Calculated properties

MACE-MPA-0 (machine-learned potential) predicts that Sr2Cu3O4Cl2 in I4/mmm has a mean atomic volume of 18 Å³/atom. Measurements on Sr2Cu3O4Cl2 (I4/mmm) find a volume of 17.07 Å³/atom (diffraction).
PET-MAD-S 1.6+D3(BJ) (machine-learned potential) predicts that antifluorite Mg2C (-1.2% uniaxial strain along [001]) has a mean atomic volume of 13 Å³/atom.
DFT-PBEsol predicts that ZrTaNb2N4 in Pmm2 (+2.4% biaxial strain in the (001) plane) has a mean atomic volume of 11 Å³/atom.
PBE+D3(BJ) gives ordered PtS0.5Se1.5 in P-1 a mean atomic volume of 19 Å³/atom.